First-principles data

Task: estimate the r2SCAN + spin-orbit coupling result for Ca3Ga2N4 in C2/m, no. 12.
Answer: r2SCAN-calculated gap including spin-orbit effects 1.45 eV

Task: estimate the r2SCAN + spin-orbit coupling result for La2BiCuS5 in Pnma, no. 62.
Answer: r2SCAN-calculated gap including spin-orbit effects 1.13 eV

Task: estimate the r2SCAN + spin-orbit coupling result for Zn2V2O7 in P-1, no. 2.
Answer: r2SCAN-calculated gap including spin-orbit effects 2.43 eV

Task: estimate the r2SCAN + spin-orbit coupling result for Na2CaGeCl6 in R3.
Answer: r2SCAN-calculated gap including spin-orbit effects 4.31 eV

Q: What does r2SCAN + spin-orbit coupling give for Cs2K2TiO4 in I-42m, no. 121?
A: The r2SCAN-calculated gap including spin-orbit effects is 3.39 eV.

Q: What does r2SCAN + spin-orbit coupling give for VOF3 in P21/c, no. 14?
A: The r2SCAN-calculated gap including spin-orbit effects is 3.79 eV.

Task: estimate the r2SCAN + spin-orbit coupling result for C22H24N2O6S in P1, no. 1.
Answer: r2SCAN-calculated gap including spin-orbit effects 2.44 eV

Q: What does r2SCAN + spin-orbit coupling give for Tl2Ag2ThTe4 in C2/m, no. 12?
A: The r2SCAN-calculated gap including spin-orbit effects is 1.10 eV.

Task: estimate the r2SCAN + spin-orbit coupling result for C6H12N2O8S2 in P-1, no. 2.
Answer: r2SCAN-calculated gap including spin-orbit effects 4.69 eV

Task: estimate the r2SCAN + spin-orbit coupling result for olivine-type CaYGaO4 in Pnma.
Answer: r2SCAN-calculated gap including spin-orbit effects 4.30 eV

Task: estimate the r2SCAN + spin-orbit coupling result for K3RhO3 in P-1, no. 2.
Answer: r2SCAN-calculated gap including spin-orbit effects 1.10 eV

Measurements on YNbO4 (C2/c) find a band gap of 4.1 eV (powder, absorption edge and luminescence excitation).
Task: estimate the r2SCAN + spin-orbit coupling result for YNbO4 in C2/m, no. 12.
Answer: r2SCAN-calculated gap including spin-orbit effects 3.84 eV

Q: What does r2SCAN + spin-orbit coupling give for PbAl2Sb2O7 in R32, no. 155?
A: The r2SCAN-calculated gap including spin-orbit effects is 3.11 eV.

Task: estimate the r2SCAN + spin-orbit coupling result for CsZnCl3 in C2/m, no. 12.
Answer: r2SCAN-calculated gap including spin-orbit effects 5.22 eV

Task: estimate the r2SCAN + spin-orbit coupling result for CsRbAuP in P21/m, no. 11.
Answer: r2SCAN-calculated gap including spin-orbit effects 0.87 eV

Q: What does r2SCAN + spin-orbit coupling give for BaCaSbI in R-3m?
A: The r2SCAN-calculated gap including spin-orbit effects is 1.99 eV.

Task: estimate the r2SCAN + spin-orbit coupling result for Na3IrH6 in Pnma, no. 62.
Answer: r2SCAN-calculated gap including spin-orbit effects 3.34 eV

Q: What does r2SCAN + spin-orbit coupling give for Al2C in P63/mmc?
A: The r2SCAN-calculated gap including spin-orbit effects is 0.07 eV.

As measured, AgZnPS4 (Pna21) has a band gap of 2.76 eV (powder, optical gap).
Q: What does r2SCAN + spin-orbit coupling give for AgZnPS4 in Pna21?
A: The r2SCAN-calculated gap including spin-orbit effects is 2.63 eV.

Task: estimate the r2SCAN + spin-orbit coupling result for Ba3PbV4O14 in P-1, no. 2.
Answer: r2SCAN-calculated gap including spin-orbit effects 3.35 eV

Task: estimate the r2SCAN + spin-orbit coupling result for Fr2AgScF6 in Fm-3m, no. 225.
Answer: r2SCAN-calculated gap including spin-orbit effects 4.04 eV

Task: estimate the r2SCAN + spin-orbit coupling result for Y3CuSnSe7 in P63, no. 173.
Answer: r2SCAN-calculated gap including spin-orbit effects 1.31 eV

Q: What does r2SCAN + spin-orbit coupling give for HgZn2S3 in Fdd2, no. 43?
A: The r2SCAN-calculated gap including spin-orbit effects is 1.45 eV.

In the lab, BaCd2P2 (P-3m1) shows a band gap of 1.46 eV (powder, photoluminescence).
Task: estimate the r2SCAN + spin-orbit coupling result for BaCd2P2 in P-3m1, no. 164.
Answer: r2SCAN-calculated gap including spin-orbit effects 1.14 eV